{"formula": "KNbO3", "sg": "Pm-3m", "case": "at 12 GPa", "xc": "hybrid DFT (HSE06)", "calculated band gap [eV]": 3.00}
{"formula": "C2GeNb", "sg": "P3m1, No. 156", "case": "(0001) biaxial strain, ε = -2%", "xc": "revTPSS", "density of states within about 0.4 eV of the Fermi level [states/eV per atom]": 0.335}
{"formula": "Ge3HfRu4", "sg": "Pmmm, No. 47", "xc": "AM05", "density of states within about 0.2 eV of the Fermi level [states/eV per atom]": 0.213}
{"formula": "AgFeS2", "sg": "I-4, No. 82", "xc": "PET-OMat-S (machine-learned potential)", "volume [Å³/atom]": 20.2, "measured": "AgFeS2 (I-42d): volume = 20.62 Å³/atom (diffraction)"}
{"formula": "Ta5Pb2C3", "sg": "R-3m", "case": "on the lattice of Ta5Al2C3", "xc": "DFT (r2SCAN)", "density of states within about 0.2 eV of the Fermi level [states/eV per atom]": 0.371}
{"formula": "Zr2Ti2B3", "sg": "C2/m", "xc": "DFT (r2SCAN)", "mean distance from the B site to its 6 nearest neighbours [Å]": 2.343}
{"formula": "PbPd6Sb", "sg": "C2/m, No. 12", "case": "P4/mmm-ordered", "xc": "DFT (r2SCAN)", "volume [Å³/atom]": 16.6}
{"formula": "AuInSn", "sg": "P4mm", "case": "at 4 GPa", "xc": "AM05", "calculated band gap [eV]": 0.00}
{"formula": "C4Cl4S3", "sg": "P-1, No. 2", "xc": "GW (G₀W₀@PBE)", "calculated band gap [eV]": 4.50}
{"formula": "CaRuAs", "sg": "P4/nmm", "case": "on the lattice of BaRuAs", "xc": "BEEF-vdW", "calculated band gap [eV]": 0.00}
{"formula": "Ag5Zn2", "sg": "P-1, No. 2", "xc": "SG4", "density of states within about 0.2 eV of the Fermi level [states/eV per atom]": 0.267}
{"formula": "C4H8N2O2Se", "sg": "P-1, No. 2", "case": "uniaxial [010] strain of -3%", "xc": "r2SCAN+D3(BJ)", "volume [Å³/atom]": 9.5}
{"formula": "AuCsO", "sg": "Cmcm, No. 63", "xc": "DFT-PBEsol", "remark": "without LO-TO splitting", "highest zone-center phonon [cm-1]": 530}
{"formula": "Co2GaGe", "sg": "Fm-3m, No. 225", "case": "using the Co2AlGe cell parameters", "xc": "BEEF-vdW", "elastic Debye temperature [K]": 374.6}
{"formula": "Cu2GaNi3", "sg": "Cmmm, No. 65", "case": "uniaxial [001] strain of +3%", "xc": "DFT-PBEsol", "volume [Å³/atom]": 11.1}
{"formula": "hexagonal Pd2Si", "case": "uniaxial [11-20] strain of +0.75%", "xc": "SevenNet-0 (machine-learned potential)", "energy relative to the unstrained cell [meV/atom]": 0.142, "uniaxial stress, positive in tension [GPa]": 0.418}
{"formula": "CoCu5Ru6", "sg": "Immm, No. 71", "xc": "PET-OMat-S (machine-learned potential)", "lowest optical phonon at the zone centre (negative if imaginary) [cm⁻¹]": 72.50}
{"formula": "NV", "sg": "I41md, No. 109", "xc": "r2SCAN0", "remark": "doubtful", "calculated smallest direct gap [eV]": 1.381}
{"formula": "Rh2S6Sr", "sg": "P-31m, No. 162", "xc": "hybrid DFT (HSE06)", "density of states within about 0.2 eV of the Fermi level [states/eV per atom]": 0.350}
{"formula": "Ca2NbO6Sc", "sg": "Fm-3m, No. 225", "xc": "LAK", "volume [Å³/atom]": 13.3}
{"formula": "cinnabar-type CdTe", "case": "under +3.6% shear between [11-20] and [0001]", "xc": "DFT-PBEsol", "onset of strong absorption (10 per μm) [eV]": 2.065, "reflectance at 589 nm [%]": 43.53, "refractive index at 589 nm": 4.808, "refractive index at 193 nm": 1.082, "extinction coefficient at 193 nm": 1.964, "measured": "unstrained CdTe (F-43m): refractive index = 2.67 (infrared)"}
{"formula": "ordered Hf3Sn0.5Si0.5", "sg": "Pm-3, No. 200", "xc": "DFT (r2SCAN)", "density of states within about 0.2 eV of the Fermi level [states/eV per atom]": 1.122, "shear modulus (Hill average) [GPa]": 50.33, "Young's modulus (Hill average) [GPa]": 132.3, "elastic constant C11 [GPa]": 234.2, "elastic constant C12 [GPa]": 61.00, "elastic constant C44 [GPa]": 34.42}
{"formula": "CIn2S", "sg": "I-42d, No. 122", "xc": "TASK", "calculated smallest direct gap [eV]": 1.530}
{"formula": "AgF3Li2", "sg": "P-3m1, No. 164", "xc": "DFT-PBEsol", "electron effective mass [m_e]": 1.02}
{"formula": "Al3As3BSb", "sg": "P3m1, No. 156", "xc": "PET-OMat-S (machine-learned potential)", "volume [Å³/atom]": 22.7}
{"formula": "Cl6Ge2Pb", "sg": "C2/m, No. 12", "case": "under uniaxial strain of -3% in the [100] direction, other dimensions fixed", "xc": "LMBJ", "electron effective mass [m_e]": 0.67}
{"formula": "BaGePt2", "sg": "P63/mmc, No. 194", "xc": "SevenNet-l3i5 (machine-learned potential)", "remark": "without LO-TO splitting", "highest zone-center phonon [cm-1]": 183}
{"formula": "C3H6N6O5", "sg": "P21/c, No. 14", "case": "under 6 GPa", "xc": "r2SCAN+D3(BJ)", "volume [Å³/atom]": 7.9, "measured": "C3H6N6O5 (P21/c) at ambient pressure: volume = 9.64 Å³/atom (173 K, diffraction)"}
{"formula": "Ba2O6SnTi", "sg": "Fm-3m, No. 225", "case": "uniaxial [110] strain of -1.5%", "xc": "hybrid DFT (HSE06)", "density [g/cm³]": 6.767, "mean distance to the nearest neighbour [Å]": 2.149, "shortest distance from Sn to its first shell of neighbours [Å]": 2.063, "longest distance from Sn to its first shell of neighbours [Å]": 2.083, "mean transverse strain [%]": 0.397}
{"formula": "Ni2Pd5", "sg": "C2/m", "xc": "optPBE-vdW", "magnetic moment [μB/atom]": 0.47}
{"formula": "As2W", "sg": "C2/m, No. 12", "xc": "DFT-PBEsol", "density of states within about 0.2 eV of the Fermi level [states/eV per atom]": 0.392}
{"formula": "Bi2Cu3O6Y", "sg": "C2/m, No. 12", "xc": "DFT-PBEsol", "formation energy [eV/atom]": -1.41}